Calculated properties

formula  symmetry  system  method  result  measured
rock salt sodium fluoride  Fm-3m, no. 225  -  PBEsol  Poisson's ratio (Hill average) 0.234; longitudinal speed of sound in a polycrystal 5.728 km/s; transverse speed of sound in a polycrystal 3.374 km/s; elastic Debye temperature 481.1 K  Poisson's ratio 0.24, longitudinal speed of sound 5.663 km/s (NaCl structure, polycrystal, derived from elastic constants and density, VRH average), transverse speed of sound 3.33 km/s (cubic, single crystal, 298 K), Debye temperature 492 K (from elastic constants at 4.2 K)
cubic mercury difluoride  -  -  PBEsol  Poisson's ratio (Hill average) 0.435; longitudinal speed of sound in a polycrystal 3.597 km/s; elastic Debye temperature 170.7 K  -
caesium hexafluorosilicate  Fm-3m, no. 225  -  PBEsol  Poisson's ratio (Hill average) 0.338; longitudinal speed of sound in a polycrystal 2.714 km/s; transverse speed of sound in a polycrystal 1.342 km/s; elastic Debye temperature 167.8 K  -
cadmium(II) telluride  -  -  PBEsol  Poisson's ratio (Hill average) 0.347; longitudinal speed of sound in a polycrystal 3.213 km/s; transverse speed of sound in a polycrystal 1.554 km/s; elastic Debye temperature 160.2 K  Poisson's ratio 0.41 (zincblende), longitudinal speed of sound 3.08 km/s, transverse speed of sound 1.7 km/s (zincblende, 300 K), Debye temperature 164 K (from elastic constants)
antifluorite dilithium selenide  Fm-3m, no. 225  -  PBE  Poisson's ratio (Hill average) 0.190; longitudinal speed of sound in a polycrystal 4.922 km/s; transverse speed of sound in a polycrystal 3.046 km/s; elastic Debye temperature 381.1 K  -
scandium monophosphide  Fm-3m, no. 225  keeping the ScAs lattice  PBE  Poisson's ratio (Hill average) 0.191; longitudinal speed of sound in a polycrystal 6.670 km/s; transverse speed of sound in a polycrystal 4.123 km/s; elastic Debye temperature 493.1 K  -
rock-salt NaCl  Fm-3m  -  PBEsol  Poisson's ratio (Hill average) 0.254; longitudinal speed of sound in a polycrystal 4.575 km/s; transverse speed of sound in a polycrystal 2.626 km/s; elastic Debye temperature 310.0 K  Poisson's ratio 0.25 (cubic, polycrystal, 293 K), longitudinal speed of sound 4.555 km/s (rock salt, 300 K, Hill average from single-crystal constants, ultrasonic pulse), transverse speed of sound 2.58 km/s (298 K, isotropic medium value), Debye temperature 321 K (cubic, single crystal)
alpha-elemental tin  -  at 6 GPa  PBEsol  Poisson's ratio (Hill average) 0.354; longitudinal speed of sound in a polycrystal 3.973 km/s; transverse speed of sound in a polycrystal 1.887 km/s; elastic Debye temperature 200.4 K  Sn (I41/amd) at ambient pressure: longitudinal speed of sound 3380 m/s (293 K), transverse speed of sound 1670 m/s (298 K, rolled); Sn (beta (white tin), I41/amd) at ambient pressure: Poisson's ratio 0.33; Sn (gray, Fd-3m) at ambient pressure: Debye temperature 210 K
clausthalite (lead monoselenide)  -  -  PBE  Poisson's ratio (Hill average) 0.262; longitudinal speed of sound in a polycrystal 3.259 km/s; transverse speed of sound in a polycrystal 1.851 km/s; elastic Debye temperature 197.4 K  Poisson's ratio 0.28, longitudinal speed of sound 3220 m/s (NaCl type), transverse speed of sound 1750 m/s (300 K, ultrasonic pulse-echo), Debye temperature 144 K
calcia  -  -  PBEsol  Poisson's ratio (Hill average) 0.219; longitudinal speed of sound in a polycrystal 8.072 km/s; transverse speed of sound in a polycrystal 4.842 km/s; elastic Debye temperature 667.9 K  Poisson's ratio 0.21 (polycrystal, 298 K), longitudinal speed of sound 8.12 km/s (298 K), transverse speed of sound 4.92 km/s (298 K), Debye temperature 654 K (lime, from elastic constants)
antifluorite dimagnesium stannide  Fm-3m, no. 225  -  PET-OMAD-S (machine-learned potential)  Poisson's ratio (Hill average) 0.292; longitudinal speed of sound in a polycrystal 4.533 km/s; transverse speed of sound in a polycrystal 2.455 km/s; elastic Debye temperature 277.2 K  Debye temperature 340 K (from elastic constants, from measured elastic constants)
titanium cadmium carbide (Ti<sub>3</sub>CdC)  Pm-3m, no. 221  -  PBE  Poisson's ratio (Hill average) 0.222; longitudinal speed of sound in a polycrystal 6.906 km/s; transverse speed of sound in a polycrystal 4.130 km/s; elastic Debye temperature 548.9 K  -